compound & space group & system & theory & remark & result & measured \\
\hline
Hg4S2SeTe & P3m1 & P3m1 order with 20% unlike pairs & MACE-MPA-0 (machine-learned potential) & - & formation energy from the elements -0.1 eV atom⁻¹ & - \\
Mg5S3SeTe & Imm2 & - & DFT (PBE) & - & volume per atom 26 Å³/atom & - \\
monoclinic TiGeSiO$_{6}$ & P2, monoclinic & -3.6% uniaxial deformation along [001], cell otherwise fixed & mBJ & doubtful & hole effective mass (harmonic mean over directions) 3.140 m0 & - \\
B2 TiPt & Pm-3m, cubic & at 9 GPa & PET-MAD-S 1.6 (machine-learned potential) & - & volume per atom 15 Å³/atom & TiPt (Pm-3m) at ambient pressure: volume = 16.26 Å³/atom (diffraction) \\
VNbCP & P-6m2 & - & PET-MAD-S 1.6 (machine-learned potential) & - & formation energy from the elements -0.8 eV atom⁻¹ & - \\
cubic perovskite PbTiO$_{3}$ & - & - & PET-MAD-S 1.6 (machine-learned potential) & without LO-TO splitting & highest optical phonon frequency at Γ 479 cm-1 & PbTiO3 (tetragonal perovskite, P4mm): highest zone-centre phonon = 626.8 cm⁻¹ (ceramic, 300 K, unpolarised Raman) \\
rhombohedral LaBiAl$_{2}$O$_{6}$ & R32, rhombohedral & [1-100]–[0001] shear strain: +3.38% & WC & doubtful: the cells may differ in a second way, such as a distortion that only some of them made, so their differences needn't come from the stated change & calculated band gap E$_{g}$ 2.6 eV & - \\
rhombohedral KVS$_{2}$ & R3m, rhombohedral & at the lattice parameters of KVSe$_{2}$ & vdW-DF2 & - & magnetic moment per atom 0.5 μB per atom & - \\